According to DFT (LDA), CuSbTe$_2$ in R3m has an atomic volume of 30 Å³ per atom.
According to DFT-PBE, HfTa2NbO8 in Imm2 (+0.8% biaxial strain in the (100) plane) has an electronic density of states near the Fermi level (within about 0.4 eV) of 0.381 states/eV per atom, a strain energy E$_s$ of 2.359 meV per atom and an average in-plane stress (σ$_{xx}$ + σ$_{yy}$)/2 (tensile > 0) of 3.934 GPa.
According to PW91, a 2D sheet of Mo$_2$SeS$_3$ (+1.6% uniaxial strain along a shortest lattice vector, other dimensions held) has a m$_e$* of 0.47 m_e.
At the PBEsol+D3(BJ)+SOC level, Be$_4$I$_5$Br$_3$ in P1 (at 1.5 GPa) shows a calculated lowest direct band-gap energy E$_{dir}$ of 3.571 eV.
According to DFT-r2SCAN, Sr3Tc2O8 in R-3m has a calculated density of 5.014 g/cm^3, an average nearest-neighbor distance ⟨d$_{NN}$⟩ of 1.966 Å, a length of lattice vector a of 5.735 Å, a c-axis lattice parameter of 20.46 Å and a ⟨d$_{NN}$⟩ (Tc site, 4-fold coordination) of 1.817 Å.
At the DFT-r2SCAN level, Mo$_2$W$_3$Nb in Amm2 shows an atomic volume of 16 Å³ per atom.
At the PBE+U level, Cr$_2$FeO$_5$ in Amm2 shows a magnetic moment per atom of 0.6 μB/atom.
According to DFT-PBEsol, R8 Ge in R-3 has an atomic volume of 20 Å³ per atom. Measurements on Ge (Fd-3m) find a volume of 22.64 Å³/atom (298 K, diffraction).
At the DFT-PBEsol level, TaC in R3m shows a calculated density of 11.51 g/cm^3, an average nearest-neighbor distance ⟨d$_{NN}$⟩ of 1.921 Å, a length of lattice vector a of 3.332 Å, a c-axis lattice parameter of 34.76 Å and a Ta-site bond distance averaged over the first neighbor shell of 2.083 Å. As measured, TaC (cubic, Fm-3m) has a density of 14.5 g/cm³ (293 K).
At the GW (G₀W₀@PBE) level, 1T-HfS$_2$ (+2% uniaxial strain along [11-20], other dimensions held) shows a calculated E$_g$ of 1.9 eV. Measurements on unstrained HfS2 (P-3m1) find a band gap of 1.7 eV.
At the DFT-PBE level, Zr4Al3C6 in P63/mmc (remark: doubtful: it includes the strain energy of another functional's geometry) shows a formation energy from the elements of -0.7 eV per atom.
At the DFT-PBEsol level, ferroelectric NbLiO$_3$ (-2% uniaxial strain along [11-20]) (remark: doubtful) shows a m$_e$* of 1.20 m_e.
At the DFT (LDA) level, beta-Si3N4 in P63/m shows a wavenumber of the lowest-lying optical phonon at the Brillouin zone centre (negative if imaginary) of 176.1 cm^-1.
At the DFT-PBE level, ZrNi4Ag in F-43m shows an electronic density of states near the Fermi level (within about 0.2 eV) of 0.650 states/eV per atom.
At the DFT-r2SCAN level, Ni$_2$Na in Fd-3m (remark: doubtful) shows a magnetic moment per atom of 0.4 μB/atom.
At the DFT (LDA) level, a sheet of WSeTe shows an electron affinity of 3.8 eV.
At the optB88-vdW level, Ti2PtSe2Te4 in P3m1 shows an electronic density of states near the Fermi level (within about 0.2 eV) of 0.455 states/eV per atom.
At the r2SCAN+rVV10 level, ZrO2 in P42/nmc shows an atomic volume of 11 Å³ per atom. Measurements on ZrO2 (P42/nmc) find a volume of 11.16 Å³/atom (diffraction).
At the SevenNet-l3i5 (machine-learned potential) level, Hf3Mo2CrN6 in P3m1 (remark: not the ground state; without LO-TO splitting) shows a highest phonon wavenumber at q = 0 (without LO–TO splitting) of 574 cm^-1.
According to DFT-PBEsol, Zr2TaCo2Si3 in Cmc21 (-1.6% biaxial strain in the (001) plane) has a first-shell Zr bond distance (max.) of 3.415 Å and an out-of-plane strain ε$_⊥$ for the (001) orientation of 1.091 %.
At the DFT-PBE level, CuPtCo in P3m1 (+4.5% biaxial strain in the (0001) plane, other dimensions held) shows a magnetic moment per atom of 0.7 μB/atom.
At the rigid-ion Morse (force field) level, Ti$_3$Sr$_2$BaO$_9$ in P-3m1 (+2.25% biaxial strain in the (0001) plane) shows a strain energy E$_s$ of 13.92 meV per atom and an average in-plane stress (σ$_{xx}$ + σ$_{yy}$)/2 (tensile > 0) of 7.723 GPa.
At the DFT (LDA) level, GeSi2C2Sn in Imm2 (-0.75% biaxial strain in the (010) plane) shows an electronic density of states near the Fermi level (within about 0.2 eV) of 0.240 states/eV per atom, a strain energy E$_s$ of 1.364 meV per atom and an average in-plane stress (σ$_{xx}$ + σ$_{yy}$)/2 (tensile > 0) of -2.137 GPa.
According to PBE+U, Ru$_2$EuCGe in Cmcm has an atomic volume of 17 Å³ per atom.
At the DFT-PBEsol level, SnZnCo$_2$ in P4/mmm (spins alternating (100) planes) shows an electronic density of states near the Fermi level (within about 0.4 eV) of 0.680 states/eV per atom, a largest atomic spin magnetic moment of 0.288 μ_B and an energy relative to the ferromagnetically initialized state of -0.26 meV per Co atom.
According to r2SCAN+rVV10, W2SSeTe2 in P3m1, No. 156 (under 1 GPa) has a hole effective mass m$_h$* harmonically averaged over directions of 0.860 m_e.
At the DFT-PBE level, a sheet of ZrPtS4 shows a wavenumber of the lowest-lying optical phonon at the Brillouin zone centre (negative if imaginary) of -119.5 cm^-1.
According to DFT-PBEsol, ZnMgO$_2$ in C2/m (-2.4% uniaxial strain along [100]) has a length of lattice vector a of 9.713 Å, a b-axis length of 3.014 Å, a c-axis lattice parameter of 8.501 Å, a calculated density of 5.361 g/cm^3, an average nearest-neighbor distance ⟨d$_{NN}$⟩ of 2.100 Å and a min. O–1NN distance of 2.093 Å.
At the PET-OMat-S (machine-learned potential) level, Fe$_3$Mn in P-6m2 shows an energy relative to the P2/m phase of -12.46 meV per atom.
According to DFT-PBE, Pb2ZrHfO6 in Amm2 has a calculated density of 8.765 g/cm^3, an average nearest-neighbor distance ⟨d$_{NN}$⟩ of 2.113 Å, a length of lattice vector a of 8.315 Å, a b-axis length of 5.897 Å, a c-axis lattice parameter of 6.029 Å and a ⟨d$_{NN}$⟩ (Hf site, 5-fold coordination) of 2.085 Å.
At the DFT-PBEsol level, TaLaO$_4$ in P2/c shows a m$_e$* of 1.60 m_e.
At the SevenNet-0 (machine-learned potential) level, In3PAsBi in Pm (-1.6% biaxial strain in the (001) plane) shows a strain energy E$_s$ of 2.734 meV per atom and an average in-plane stress (σ$_{xx}$ + σ$_{yy}$)/2 (tensile > 0) of -0.872 GPa.